First-principles data

compound	space group	system	functional	remark	result	experiment
monoclinic ordered ZnSe0.5Te0.5	No. 6	-	GGA-PBEsol	-	lattice constant a 7.144 Å; lattice constant b 4.142 Å; lattice constant c 10.11 Å	-
LiCaGaAs2	P3m1	(11-20) surface, 8.3 Å film	GGA-PBEsol	-	surface energy 0.64 J/m²	-
titanium(III) nitride	-	neutral V_N defect, Ti-rich limit, 32-atom supercell	SevenNet-0 (machine-learned potential)	-	defect formation energy -0.90 eV	-
orthorhombic magnesium thioaluminate	No. 62	-	mBJ	-	calculated widest gap near the Fermi level 4.057 eV; calculated gap between filled and empty levels 4.057 eV	band gap 4.33 eV (single crystal, 13 K, optical absorption)
tetragonal In2SbBi	No. 99	2D form, 4-layer slab	PBE+D3(BJ)	-	cleavage energy 0.90 J/m²	-
TiNbC2	R-3m	(11-20) surface, 4.6 Å film	GGA-PBEsol	-	density of states within about 0.2 eV of the Fermi level 0.535 states/eV per atom	-
α′-digallium trisulfide	No. 9	(010)-oriented surface, 13.1 Å thick film	HSE06@PBE	-	electron affinity 4.13 eV	-
C40 tantalum disilicide	-	(0001)-oriented surface, 6.5 Å thick film	DFT-LDA	-	work function 4.42 eV	TaSi2 (P6222): work function 4.71 eV (298 K)
monoclinic InGa5As6	No. 8	Fe_Ga defect (site 4 of 5), with 20% iron	r²SCAN	doubtful: the moment doesn't fit the electron count, so bands are partly filled on this k-mesh	net spin moment of the cell 4.018 μB; largest spin moment on one atom 3.370 μB	-
rhombohedral ordered Mg0.5Zn0.5Te	No. 160	(11-20)-oriented surface, 6.6 Å thick film	PBE0@PBE	-	calculated smallest direct gap 3.473 eV	-
SnC7	P-43m	Sb substituting for Sn, 1 in 4	PET-OMat-S (machine-learned potential)	-	substitution energy 0.10 eV	-
fluorite-type strontium dichloride	-	neutral V_Sr defect, calculated in a cell of 24 atoms	PBE+D3(BJ)	doubtful: the moment doesn't fit the electron count, so bands are partly filled on this k-mesh	net spin moment of the cell 1.621 μB; largest spin moment on one atom 0.116 μB	-